We ran GGA-PBEsol on NaCl-type ScSb and found that its mean atomic volume is 24.6 Å³ per atom. As measured, ScSb (Fm-3m) has a volume of 25.05 Å³/atom (diffraction).

When GdYSb2 [R-3m] is calculated with PET-OMat-S (machine-learned potential), the mean atomic volume is 30.4 Å³ per atom.

We ran GGA-PBE on Ga2Al2Sb3As [R3m] ((11-20) plane strained biaxially by -0.5%) and found that its mean atomic volume is 28.3 Å³ per atom.

When PtSTe [P-6m2] is calculated with LDA, the mean atomic volume is 20.1 Å³ per atom.